Calculated properties

Q: What does PBE+D3(BJ) give for a two-dimensional (2D) nanosheet of LaYGeI2 in R3m, rhombohedral (3 layers) (remark: doubtful)?
A: The VBM depth below vacuum is 4.80 eV.

Q: What does GGA-PBEsol give for the (001) surface of Rh in Fm-3m (20.9 Å film)?
A: The γ_surf is 2.74 J/m2.

Task: estimate the RPBE+D3 result for a two-dimensional (2D) nanosheet of InGaSSe in P63mc, hexagonal (2 layers) (remark: doubtful).
Answer: EA 4.39 eV

Task: estimate the GGA-PBE result for cuprostibite (Cu2Sb).
Answer: ΔH_f 0.02 eV/atom
Measurements on it find a formation enthalpy of -12 kJ/mol, or -0.04 eV/atom (thermochemical compilation).

Task: estimate the PBE+D3(BJ) result for InOCl in Pmmn, orthorhombic.
Answer: volume 19.7 A^3/atom

Task: estimate the GGA-PBEsol result for a neutral O vacancy (3-fold site) in Na2SO4 in Cmcm (28-atom cell).
Answer: mean outward relaxation of the nearest neighbours around the defect -0.199 Å and maximum host-atom displacement 0.277 Å

Q: What does r2SCAN meta-GGA give for the (110) surface of Zr2TiN3 in I4/mmm, tetragonal (4.5 Å film)?
A: The work function Φ is 2.38 eV.

Q: What does r2SCAN meta-GGA give for the (100) surface of ThOs2Si2 in I4/mmm, tetragonal (8.4 Å film)?
A: The electronic DOS in a window of about ±0.2 eV centered on the Fermi energy is 0.631 states/eV per atom.

Task: estimate the PET-OMat-S (machine-learned potential) result for orthorhombic PtSi in Pnma, orthorhombic.
Answer: ΔH_f -0.67 eV/atom
Experimentally, PtSi (Pnma) has a formation enthalpy of -120 kJ/mol (298.15 K).

Task: estimate the HSE06@PBE result for the point defect N(Al) (q = 0) (site 3 of 3) in InGa2Al3N6 in Pm, monoclinic (24-atom cell).
Answer: theoretical largest energy gap near the Fermi level 2.034 eV and theoretical HOMO-LUMO gap 2.034 eV

Task: estimate the HSE06 hybrid DFT result for the (11-20) surface of 9R-ZnS in R3m (7.7 Å film).
Answer: EA 3.14 eV
Experimentally, ZnS (phase not stated) has an electron affinity of 3.9 eV (300 K).

Q: What does AM05 give for the (010) surface of orthorhombic MgSiN2 in Pna21 (12.9 Å film)?
A: The VBM depth below vacuum is 5.31 eV.

Q: What does MACE-MPA-0 (machine-learned potential) give for MnPd4Zn in P21/m, monoclinic (remark: not the ground state; without LO-TO splitting)?
A: The ω_max(Γ) is 209 cm^-1.

Task: estimate the DFT-LDA result for the point defect Au(Zn) (site 2 of 2) in MgZnO2 in C2/m, monoclinic (1 in 6) (remark: doubtful).
Answer: M_tot per cell 0.500 μ_B and maximum local spin moment 0.229 μ_B

Q: What does DFT-LDA give for the (010) surface of Ni2GeSi in Pmc21, orthorhombic (11.5 Å film)?
A: The work function Φ is 4.46 eV.

Task: estimate the PBE+D3(BJ) result for the point defect Br(Se) in HfZr2S5Se in P3m1, trigonal (1 in 4).
Answer: theoretical largest energy gap near the Fermi level 0.522 eV and theoretical HOMO-LUMO gap 0.000 eV

Q: What does GGA-PBEsol give for the (010) surface of SiC in Cm, monoclinic (4.3 Å film)?
A: The EA is 4.76 eV.
Measurements on SiC (4H, P63mc) find an electron affinity of 3.2 eV.

Task: estimate the PET-OMAD-S (machine-learned potential) result for the point defect Li(i) (q = 0) in Ge2Si3C3Sn2 in Cm, monoclinic (30-atom cell, from the pure elements).
Answer: E_f 0.13 eV

Task: estimate the revPBE+D3(BJ) result for HgCdTe2 in P-4m2 (remark: doubtful: so small a gap may close between the k-points).
Answer: theoretical band gap 0.04 eV

Q: What does GGA-PBEsol give for CdZnSnO4 in Imma?
A: The theoretical largest energy gap near the Fermi level is 0.439 eV and the theoretical HOMO-LUMO gap is 0.439 eV.

Task: estimate the r2SCAN+rVV10 result for the point defect V(O) (q = 0) in CaCl2-type GeO2 (under -1% of biaxial strain in the (100) plane, 24-atom cell, Ge-rich) (remark: doubtful: it includes the strain energy of another functional's geometry).
Answer: E_f 2.32 eV

Q: What does GGA-PBE give for ZrSnS2Se2 in P2/m (remark: doubtful)?
A: The electronic DOS in a window of about ±0.4 eV centered on the Fermi energy is 0.173 states/eV per atom.

Task: estimate the rev-vdW-DF2 result for the point defect Sb(S) in Mo2STe3 in P3m1, trigonal (1 in 4).
Answer: cell parameter a 3.471 Å, c lattice constant 13.59 Å, average nearest-neighbor distance at the 3-coordinate dopant site 2.743 Å and per-atom volume change ΔV/V_0 1.746 %

Task: estimate the GGA-PBEsol result for SnSi in P1, triclinic.
Answer: mean interatomic distance between tin and its 4 nearest neighbouring atoms 2.679 Å